How well do first-principles methods describe Tl3BS3 (P21/m)?

Volume. Calculations give 24.87 Å³/atom with the RPA on the volume (on r2SCAN's orbitals), 24.69 Å³/atom with r2SCAN+rVV10, 26.02 Å³/atom with r2SCAN and 28.06 Å³/atom with PBE. In the lab it is 24.98 Å³/atom (diffraction).